CdP2 (I4122): calculated and measured properties

Lattice constant a: calculated: DFT (PBEsol) 7.659 Å; r2SCAN meta-GGA 7.75 Å | experiment: 7.683 Å (X-ray diffraction)
Lattice constant c: calculated: DFT (PBEsol) 4.427 Å; r2SCAN meta-GGA 4.481 Å | experiment: 4.46 Å (X-ray diffraction)